First-principles data

We ran PBEsol on Hf2ZrTiO8 [P-42m] (+0.75% uniaxial strain along [100]) (remark: doubtful) and found that its electron effective mass m* is 2.04 mₑ.
When Mn2STe [R-3m] (-2.4% uniaxial strain along [0001]) is calculated with PBEsol, the avg. transverse strain εT is 0.517 %.
When Li4GeCO6 [C2] (at 4 GPa) is calculated with r²SCAN, the electron effective mass m* is 1.46 mₑ.
When Cs2AgSbCl6 double perovskite [Fm-3m] is calculated with PBEsol, the lattice parameter a is 10.57 Å, the volumetric mass density is 3.987 g/cc, the average nearest-neighbor distance ⟨dNN⟩ is 2.859 Å, the minimum distance from Cl to its nearest neighbors is 2.639 Å and the longest Cl bond length in the first coordination shell is 2.644 Å. In the lab, it shows a = 10.713 Å (powder X-ray diffraction).
We ran PBE on LaScO3 [P3m1] (at 2 GPa) and found that its direction-averaged hole mass mh (harmonic mean) is 1.974 mₑ.
When PtRhNiAl3 [P3m1] is calculated with LAK, the D(E) averaged from about 0.2 eV below to about 0.2 eV above EF is 0.515 states/eV per atom.
When Na3YF6 [Fm-3m] is calculated with r²SCAN, the ΔEf is -3.39 eV/atom.
When In4AlAs5 [R3m] is calculated with LAK, the ΔEf is -0.46 eV/atom.